First-principles data

- rosiaite-type manganese antimonate: r2SCAN mean atomic volume 12 Å^3/atom [experiment: volume = 12.16 Å³/atom (298 K, diffraction)]
- La2Co3Ir intermetallic (space group R-3m, #166): r2SCAN mean atomic volume 17 Å^3/atom
- Mg3PdAl3Ge2 (space group P-62m): WC mean atomic volume 18 Å^3/atom
- titanium molybdenum carbide (Ti3MoC4) (space group R-3m, #166): MACE-MPA-0 (machine-learned potential) mean atomic volume 10 Å^3/atom
- ordered Mg0.5Cd0.5S (space group P-4m2, #115): MACE-MPA-0 (machine-learned potential) mean atomic volume 25 Å^3/atom
- RuCo4Al4Si (space group Amm2): PET-OMat-S (machine-learned potential) mean atomic volume 12 Å^3/atom
- GaAl7Sb2As6 (space group Pmm2): r2SCAN mean atomic volume 24 Å^3/atom
- Cr4Al5 intermetallic (space group I4/mmm, #139): PBEsol mean atomic volume 13 Å^3/atom